First-principles data

At the DFT (r2SCAN) level, Mg6Pt in #63 shows an energy of formation of -0.35 eV/atom. Experimentally, Mg6Pt (F-43m) has a formation enthalpy of -206.5 kJ/mol (powder, 298 K, solution calorimetry). At the DD-r2SCANH with spin-orbit coupling level, Na3ZrTaSi3O12 in #9 shows a computed band gap of 7.34 eV. According to DFT (r2SCAN), BaCrTeO6 in #5 has a net moment of 0.00 μB/atom. According to r2SCAN+rVV10, a BiIn3Te3(511) slab in #8 has a surface energy of 0.40 J/m2. According to DFT (r2SCAN), Sr4Cu2O7 in #12 has a computed band gap of 0.00 eV. At the DFT (r2SCAN) level, Ti5CN4 in #166 shows an elongation of the equilibrium shape of 1, a flatness of the equilibrium shape of 1.001, a share of the equilibrium shape on its main form of face of 100 %, a mean surface energy of the equilibrium shape of 1.56 J/m², a formation energy of a 5 nm particle of -1.626 eV per atom and a sphericity of the equilibrium shape of 0.81. At the r2SCAN+rVV10 level, Bi3GeS6 in #36 shows a volume of 25.0 Å³/atom. According to DFT (r2SCAN), Cs2GeTe3O12 in #166 has a bulk modulus of 137 GPa. At the DFT (r2SCAN) level, ScRhZn in Cmcm shows a volume of 16.5 Å³/atom. At the DFT (r2SCAN) level, Ni6InSi in #123 shows a density of 8.92 g/cm³, an energy above competing phases of 39 meV/atom, a cohesive energy of 4.61 eV/atom and a states at Fermi level of 0.49 per eV per atom. At the DFT (r2SCAN) level, Ca2GeO4 in Pnma shows a net moment of 0.00 μB/atom. According to RPBE, a Hf4BN2(001) slab in #63 has an adsorption energy of whole CO in RPBE of -2.42 eV. At the DFT (r2SCAN) level, Zr15WO32 in #121 (remark: the magnetic order is undecided) shows a largest atomic moment of 0.91 μB, a magnetisation of 0.04 T and a lead of parallel spins over the best other order of 0.0 meV per magnetic atom. According to DFT (r2SCAN), a Gd4Bi3(310) slab in #220 (remark: on the GdBi side of (310), next to Gd) has an energy of H2's fragments side by side in r2SCAN of -1.02 eV. At the DD-RSH-CAM, as a correction to r2SCAN level, a zircon LuVO4(100) slab (against: water) shows an ionisation energy by DD-RSH-CAM of 9.74 eV and an electron affinity by DD-RSH-CAM of 3.75 eV. At the r2SCAN+rVV10 level, a Ti5CuSb3(0001) slab in #193 shows a work function of 3.52 eV.